crystal, space group, case, measured, method, calculated widest gap near the Fermi level [eV], calculated gap between filled and empty levels [eV]
Sb₂SSe₂, "R3m, #160", "substitutional arsenic impurity at the sulfur site (AsS), 1 in 7", "Sb2SSe2 (alloy, Pnma): band gap = 1.25 eV (nanostructure, optical absorption)", PBEsol+D3(BJ), 0.293, 0.000